First-principles data

crystal	symmetry	case	experimental value	theory	remark	result
monoclinic SnSiGe₂	No. 8	-	-	LDA	-	ΔE_f 0.05 eV atom⁻¹
monoclinic ZrMoSe₂Te₂	No. 6	two-dimensional crystal, 2 layers thick	-	rev-vdW-DF2	-	work function φ 5.01 eV
cubic PtS₂(111) surface	No. 205	10.1 Å thin film	-	PBEsol	-	surface energy per unit area 0.47 J/m2
monoclinic Sb₃Ga₃P₂As₄	No. 8	-	-	PBEsol	-	calculated bandgap energy 0.00 eV
B3 ZnO	-	-	band gap = 3.27 eV (zinc blende)	PBE0	-	calculated widest DOS gap near the Fermi level E_F 3.010 eV; calculated energy gap between occupied and unoccupied states 3.010 eV
rhombohedral Li₃InGa(112̄0) surface	No. 160	11.5 Å thin film	-	PBE	doubtful	density of states within about 0.2 eV of the Fermi energy 0.300 states/eV per atom
tetragonal IrCoNiSi₆(100) surface	No. 107	5.8 Å thin film	-	revPBE	doubtful: it includes the strain energy of another functional's geometry	surface energy per unit area 1.41 J/m2
tetragonal In₄As₃P	No. 111	biaxially strained by +1.6% in the (001) plane	-	WC	doubtful: the k-points may have missed a band edge, or a crossing of bands	calculated energy gap between occupied and unoccupied states 0.045 eV
hexagonal Sr₃CrN₃(0001) surface	No. 176	13.1 Å thin film	-	PBE	doubtful	work function φ 2.51 eV
orthorhombic ZnAs(010) surface	-	7.3 Å thin film	-	PW91	doubtful: it includes the strain energy of another functional's geometry	surface energy per unit area 0.47 J/m2
orthorhombic Ga₂AlN₃(010) surface	No. 44	14.2 Å thin film	Ga2AlN3 (alloy, P63mc): band gap = 4.09 eV (film, photoluminescence peak)	HSE06@PBE	-	calculated bandgap energy 3.43 eV
AlCl3	C2/m	sheet, 4 layers	-	LDA	-	E_vac − E_CBM 2.38 eV
monoclinic GeSiN₂O(100) surface	No. 4	19.2 Å thin film	-	HSEsol	-	calculated bandgap energy 4.53 eV
tetragonal Co₂NiSi₆(100) surface	No. 139	5.7 Å thin film	-	LDA	doubtful: it includes the strain energy of another functional's geometry	surface energy per unit area 2.02 J/m2
Sn4Ge3	C2/m	(001) surface, 6.1 Å film	-	PBE	doubtful: it includes the strain energy of another functional's geometry	surface energy per unit area 0.25 J/m2
TiSb₂	-	(101)-oriented film, approx. thickness 11 Å, Al instead of the outermost Sb	-	PBE	-	work function φ 3.82 eV
monoclinic Ti₂SiGe	No. 12	-	-	PBEsol	-	density of states within about 0.4 eV of the Fermi energy 0.633 states/eV per atom
SnSiS₂TeSe	-	two-dimensional crystal	-	vdW-DF-C09	-	density of states within about 0.4 eV of the Fermi energy 0.196 states/eV per atom
LiAlF₄	-	(110)-oriented film, approx. thickness 9 Å, Br instead of the outermost F	-	HSE06@PBE	-	E_vac − E_CBM 2.39 eV
rhombohedral Y₂O₃(0001) surface	No. 167	5.1 Å thin film	-	PW91	-	ionisation energy 3.41 eV
beta-NbNO(010) surface	-	5.0 Å thin film	NbNO (P21/c): band gap = 2.1 eV (film)	HSE06@PBE	-	calculated bandgap energy 2.04 eV
trigonal Ga₅AlN₆	No. 157	neutral point defect V_Ga (site 2 of 2), pure-element reservoirs, 36-atom supercell	-	MACE-MPA-0 (machine-learned potential)	-	E_f 6.26 eV
HInO2	Pmn21	neutral In vacancy, 32-atom cell, from the pure elements	-	SevenNet-l3i5+D3(BJ) (machine-learned potential)	-	E_f 9.25 eV
orthorhombic GaAl₂P₃	No. 44	-	-	PBEsol	-	calculated minimum direct energy gap 1.779 eV
face-centered cubic Sn(111) surface	-	5.6 Å thin film	-	r2SCAN	-	density of states within about 0.2 eV of the Fermi energy 0.348 states/eV per atom
AlVC2	P63mc	(11-20) surface, 6.6 Å film	-	revPBE	doubtful: it includes the strain energy of another functional's geometry	surface energy per unit area 1.93 J/m2
monoclinic AlNbO4	C2/m	(100) surface, 17.4 Å film	-	r2SCAN	-	E_vac − E_CBM 4.38 eV
cubic Al₃GaP₄	No. 215	-	-	PBE+D3(BJ)	-	volume per atom 20.5 Å³/atom
trigonal InGaP₂(112̄0) surface	No. 156	8.1 Å thin film	bulk Ga0.5In0.5P (alloy, F-43m): band gap = 1.85 eV (direct)	HSE06@PBE	-	calculated minimum direct energy gap 2.323 eV
rhombohedral HfZr₂TiN₄	No. 160	neutral point defect Cᵢ, pure-element reservoirs, 32-atom supercell	-	PET-OMat-S (machine-learned potential)	-	E_f 4.37 eV
orthorhombic PdGe(001) surface	-	12.4 Å thin film	-	LDA	doubtful: it includes the strain energy of another functional's geometry	surface energy per unit area 1.54 J/m2
rhombohedral InPb(112̄0) surface	No. 166	7.0 Å thin film	-	RPBE	-	work function φ 3.44 eV